formula, symmetry, experiment, theory, result
CH₇F₅N₄Zr, "Pnma, orthorhombic", "volume 10.17 Å³/atom (200 K, diffraction)", r²SCAN+rVV10, volume 10 Å³ per atom
Mg₂PdSi (magnesium palladium silicide), "R3m, rhombohedral", -, r²SCAN, states at the Fermi level per eV per atom of its element (Pd 4d) 0.15; states at the Fermi level per eV per atom of its element (Si 3p) 0.36